formula  space group  case  method  remark  result  experiment
NaAlTe2  P-3m1  -  r²SCAN  -  hole effective mass (harmonic mean over directions) 0.384 m_e  -
In3GaTeSeS2  Pm  (1,1) superlattice  PBEsol  -  hole effective mass (harmonic mean over directions) 0.429 m_e  -
K2AlInSb2  P2/m  (2,2) superlattice  HSE06  -  hole effective mass (harmonic mean over directions) 0.460 m_e  -
Ba2Mg2BiSbH2  P21/m  (2,2) superlattice  HSE06  -  hole effective mass (harmonic mean over directions) 0.335 m_e  -
wurtzite ZnS  P63mc  -  PBEsol  -  hole effective mass (harmonic mean over directions) 0.438 m_e; Voigt–Reuss–Hill shear modulus 33.78 GPa; VRH Young's modulus 88.63 GPa; elastic stiffness constant C11 126.3 GPa; elastic stiffness constant C12 59.83 GPa; elastic stiffness constant C13 46.74 GPa  hole mass 1.4 m_e (along c, top), shear modulus 33.3 GPa (single crystal), Young's modulus 87.3 GPa (single crystal), C11 124 GPa (single crystal, ultrasonic), C12 66.3 GPa, C13 46 GPa (single crystal, ultrasonic)
Mg2ZrTiO6  R3  1 + 1 superlattice  PBEsol  doubtful  hole effective mass (harmonic mean over directions) 2.836 m_e  -
Mg2Zn2S2SeTe  Pmm2  (1,1) superlattice  PBEsol  -  hole effective mass (harmonic mean over directions) 0.578 m_e  -
Cs2HfF4Br2  C2/m  -  PBEsol  doubtful  hole effective mass (harmonic mean over directions) 3.323 m_e  -
LuScH2Br4  P-6m2  1 + 1 superlattice  TASK  -  hole effective mass (harmonic mean over directions) 1.786 m_e  -
Cu2O3  Fdd2  -  r²SCAN  doubtful  hole effective mass (harmonic mean over directions) 5.663 m_e  -
Sr2MnZnO2Se2  P3m1  -  r²SCAN  -  hole effective mass (harmonic mean over directions) 0.543 m_e; max. atomic spin moment m_s 4.362 μB; optical transition energy (median) 6.613 eV  -
Cs2SnGeCl2Br4  Cm  (2,2) superlattice  r²SCAN  doubtful: the result may owe much to the strain of another method's geometry  hole effective mass (harmonic mean over directions) 0.116 m_e  -
PNBrCl  Cm  (1,1) superlattice  rev-vdW-DF2  -  hole effective mass (harmonic mean over directions) 2.000 m_e  -
Ca2CdZnSe4  Pmm2  -  SOGGA  -  hole effective mass (harmonic mean over directions) 1.310 m_e  -
SnPbO2  Pm  (3,3) superlattice  TASK  -  hole effective mass (harmonic mean over directions) 1.443 m_e  -
La2AgAuO4  P2  2 + 2 superlattice  r²SCAN  -  hole effective mass (harmonic mean over directions) 0.773 m_e  -
Tl2Ag2SeS  P21/m  (2,2) superlattice  r²SCAN  -  hole effective mass (harmonic mean over directions) 0.646 m_e; optical transition energy (median) 3.303 eV  -
Ag2SiSTe2  Cmc21  -  r²SCAN  -  hole effective mass (harmonic mean over directions) 0.682 m_e  -
ZrPtSSe3  Cm  -  r2SCAN+D3(BJ)  -  hole effective mass (harmonic mean over directions) 0.975 m_e  -
LaGaTe2  Pmn21  -  r²SCAN  -  hole effective mass (harmonic mean over directions) 0.461 m_e; optical transition energy (median) 3.389 eV  -
Cs2LuScTe4  R-3m  2 + 2 superlattice  r²SCAN  -  hole effective mass (harmonic mean over directions) 0.349 m_e  -
TiPt2S6  R-3  -  r2SCAN+D3(BJ)  doubtful  hole effective mass (harmonic mean over directions) 1.220 m_e  -
Tl2K2SeS  Pmc21  (1,1) superlattice  WC  -  hole effective mass (harmonic mean over directions) 1.468 m_e  -
Zn2TeSe  I-42d  -  MS0  -  hole effective mass (harmonic mean over directions) 0.264 m_e  -
Li3AgH4S4  P2  -  LMBJ  -  hole effective mass (harmonic mean over directions) 1.732 m_e  -
delafossite CuGaO2  R-3m  -  r²SCAN  doubtful  hole effective mass (harmonic mean over directions) 1.882 m_e  -
tetragonal BaTiO3  -  -  PBEsol  doubtful  hole effective mass (harmonic mean over directions) 1.182 m_e  -
Zn2Cd2SeTe3  R3m  (2,2) superlattice  r²SCAN  -  hole effective mass (harmonic mean over directions) 0.261 m_e; optical transition energy (median) 4.936 eV  -
Sr2Li2BiSbTe6  Pm  (1,1) superlattice  AM05  -  hole effective mass (harmonic mean over directions) 0.659 m_e  -
MgZnS2  P3m1  (2,2) superlattice  HISS  -  hole effective mass (harmonic mean over directions) 0.592 m_e; Voigt–Reuss–Hill shear modulus 27.35 GPa; VRH Young's modulus 72.63 GPa; Poisson's ratio from the Hill-averaged bulk and shear moduli 0.328; v_L (polycrystal) 5.931 km/s; isotropic aggregate V_S 3.001 km/s  -
K2ScInO4  P-6m2  (2,2) superlattice  r²SCAN  -  hole effective mass (harmonic mean over directions) 1.300 m_e; optical transition energy (median) 8.788 eV  -
Ba2La2Cu2Se3S3  P-1  (2,2) superlattice  PBEsol  -  hole effective mass (harmonic mean over directions) 1.375 m_e  -